First-principles data

[PBEsol] hexagonal Cu₆LiGe (P6̄m2): mean atomic volume = 12 Å³/atom
[AM05] rhombohedral BiLi₂NaI₆ (R3): mean atomic volume = 36 Å³/atom
[PET-OMat-S (machine-learned potential)] hexagonal Pd₂La₂SiAs (P6̄m2), external pressure of 2 GPa: mean atomic volume = 22 Å³/atom
[LDA] trigonal SnZrTe₄ (P3m1): mean atomic volume = 29 Å³/atom
[LDA] rhombohedral BaBiO3 (R-3): mean atomic volume = 16 Å³/atom [lab value: volume 16.58 Å³/atom (diffraction)]
[r2SCAN] tetragonal AgPtTi (I4mm): mean atomic volume = 16 Å³/atom
[HSE06] tetragonal Al₄CuAg (P4/mmm): mean atomic volume = 17 Å³/atom
[MS-B86bl] tetragonal Ag₂AuSc (I4/mmm): mean atomic volume = 18 Å³/atom